{"compound": "HgZnSTe", "space_group": "Pmm2, #25", "method": "LDA", "remark": "without LO-TO splitting", "highest phonon wavenumber at q = 0 (without LO–TO splitting) [cm^-1]": 255}
{"compound": "IrTiO4", "space_group": "Pmmm, #47", "method": "GGA-PBE", "cell length a [Å]": 3.087, "lattice parameter b [Å]": 6.456, "lattice constant c [Å]": 6.538, "density [g/cm³]": 7.748, "mean distance to the closest neighbouring atom [Å]": 1.979, "minimum distance from O to its nearest neighbors [Å]": 1.961}
{"compound": "2H-SiC", "method": "r2SCAN+rVV10", "remark": "doubtful: it includes the strain energy of another functional's geometry", "formation energy per atom [eV atom⁻¹]": -0.36, "measured": "SiC (F-43m): formation enthalpy = -73.1 kJ/mol (give or take 0.033, at 298 K)"}
{"compound": "ZrHfBa2O6", "space_group": "P4/mmm, #123", "system": "uniaxially strained by -1.5% along [110], zero transverse strain", "method": "GGA-PBEsol", "total energy per atom referenced to zero strain [meV per atom]": 3.408, "uniaxial normal stress (compression negative) [GPa]": -4.709}
{"compound": "PdTe", "space_group": "P42/m, #84", "method": "r²SCAN", "cell volume per atom [Å³ per atom]": 24.5, "measured": "PdTe (P63/mmc): volume = 21.17 Å³/atom (diffraction)"}
{"compound": "VSSe", "space_group": "P63mc, #186", "system": "same cell size and shape as MoSSe", "method": "GGA-PBEsol", "magnetic moment [μB per atom]": 0.26}
{"compound": "NbPb2LaO6", "space_group": "Amm2, #38", "system": "+1.5% isotropic strain within the (001) plane", "method": "HSE06@PBE", "calculated energy band gap [eV]": 3.98}
{"compound": "Ga2InBP4", "space_group": "P3m1, #156", "method": "r²SCAN", "formation energy per atom [eV atom⁻¹]": -0.20}
{"compound": "wurtzite BiGa", "system": "2 GPa", "method": "r²SCAN", "cell volume per atom [Å³ per atom]": 30.7}
{"compound": "WVC2", "space_group": "Pmm2", "system": "-2.25% biaxial strain in the (100) plane", "method": "GGA-PBE", "cell volume per atom [Å³ per atom]": 9.6}
{"compound": "TaV3O8", "space_group": "Cmmm", "system": "on the lattice of TaNb3O8", "method": "GGA-PBE", "mean distance to the closest neighbouring atom [Å]": 1.977, "average nearest-neighbor distance at the 6-coordinate V site [Å]": 2.043}
{"compound": "ZnMgO2", "space_group": "R3m, #160", "system": "+1% isotropic strain within the (0001) plane", "method": "WC", "remark": "without LO-TO splitting", "highest phonon wavenumber at q = 0 (without LO–TO splitting) [cm^-1]": 540}